Computed values

| formula | space group | system | experiment | method | remark | result |
|---|---|---|---|---|---|---|
| ordered Hf0.25Zr0.75O2 | No. 25 | Va_O[0] (site 6 of 6), 24-atom cell, μi = μi(pure element) | - | DFT-PBE | doubtful: it includes the strain energy of another functional's geometry | defect formation energy 5.7 eV |
| ordered Na2Se0.25S0.75 | No. 221 | - | - | DFT-PBEsol | - | mean electron mass 0.27 electron masses |
| Zr3CN2 | Immm | - | - | PET-OMat-S (machine-learned potential) | - | shear modulus (Hill average) 149.0 GPa; Young's modulus (Hill average) 368.5 GPa |
| CdTiPAs | R3m | - | - | DFT-PBEsol | doubtful | mean electronic relative permittivity 15.75 |
| Be2Zn4Te3Se3 | Cm | - | - | DFT-PBEsol | - | volume 23 Å³ per atom |
| zinc blende ZnSe | - | (110) surface, 10.1-Å-thick slab | ionisation energy 6.82 eV ((110) face) | DFT (LDA) | - | ionization potential 5.9 eV |
| HgZnSeTe | P3m1 | (11-20) surface, 10.8 Å film | - | SCAN | - | electron affinity 4.5 eV |
| ordered AlP0.5As0.5 | No. 8 | (010) surface, 4.0-Å-thick slab | - | PBE+D3 | doubtful: it includes the strain energy of another functional's geometry | surface energy 0.8 J/m² |
| FeMn | No. 221 | (110) surface, 5.9-Å-thick slab | - | WC | - | net moment 2.2 μB per atom |
| monoclinic InTaO4 | - | - | - | DFT-PBE | - | computed smallest direct gap 3.733 eV |
| Pt2SSe3 | P3m1 | - | - | GFN1-xTB (tight binding) | - | density of states within about 0.4 eV of the Fermi level 0.315 states/eV per atom |
| HfTiZrSe4Te2 | No. 8 | - | - | rev-vdW-DF2 | - | volume 26 Å³ per atom |
| InSb3S6 | No. 8 | Va_S[0] (site 2 of 6), 30-atom simulation cell | - | PBE+D3(BJ) | - | mean outward shift of the defect site's first shell of neighbours -0.180 Å; largest shift of a host atom 0.188 Å |
| NbSi3C4 | R3m | neutral Nb-on-Si antisite (site 1 of 3), 32-atom cell, from the pure elements | - | DFT-PBEsol | - | defect formation energy 1.8 eV |
| beta-CuCl | - | (11-20) surface, 7.7-Å-thick slab | - | DFT-PBE | - | electron affinity 3.6 eV |
| A-type La2O3 | - | (10-11) surface, 11.8-Å-thick slab | La2O3 (C-form, Ia-3): optical gap 5.6 eV (film, onset of strong absorption, UV absorption edge) | DFT (r2SCAN) | - | computed smallest direct gap 1.440 eV |
| wurtzite Si0.5Ge0.5 | No. 186 | Ar_i[0], 36-atom simulation cell | Si0.5Ge0.5 (alloy, amorphous): optical gap 1.45 eV (film, hydrogenated a-Si,Ge:H, about 50 at.% Ge, glow discharge, Tauc plot) | HSE06@PBE | - | computed widest gap near the Fermi level 0.943 eV; computed gap between filled and empty levels 0.943 eV |
| CdAg3 | No. 221 | - | - | vdW-DF-C09 | - | volume 17 Å³ per atom |
| ZrPbH3 | Cmcm | - | - | DFT (LDA) | - | density of states within about 0.4 eV of the Fermi level 0.225 states/eV per atom |
| TiB | Pnma | neutral B vacancy, 32-atom cell, Ti-rich | - | DFT (r2SCAN) | - | defect formation energy 1.7 eV |
| Ge7Si | R3m | Al substituting for Ge (site 3 of 7), 1 in 28 | - | PET-OMAD-S (machine-learned potential) | - | substitution energy 0.2 eV |
| orthorhombic InS | - | (010) surface, 10.7-Å-thick slab | - | WC | - | work function 4.4 eV |
| ordered LiTa0.5Nb0.5O3 | No. 148 | Mo_Ta, 1 in every 4 substituted | - | DFT-PBE | - | lattice constant a 5.209 Å; lattice constant c 13.80 Å; mean distance from the doped site to its 6 nearest neighbours 1.959 Å; change in volume per atom -0.374 % |
| MnB | - | slab model of the (001) surface, thickness of about 8 Å, with substitution of the outermost Mn by Co | - | DFT (LDA) | - | density of states within about 0.2 eV of the Fermi level 0.803 states/eV per atom; spin polarisation near the Fermi level 12.37 %; largest spin moment on one atom 1.563 μB |